First-principles data

Task: estimate the PBE+U result for monoclinic Li5Mn2Ni5O12 (C2).
Answer: lattice constant a 5.047 angstrom, lattice parameter b 8.832 angstrom, lattice constant c 9.708 angstrom and conventional unit-cell parameter β 100.0 deg

Q: What does PET-OMAD-S (machine-learned potential) give for cubic perovskite LaAlO3?
A: The mean atomic volume is 10.9 Å³ per atom.
Measurements on it find a volume of 11.08 Å³/atom (diffraction).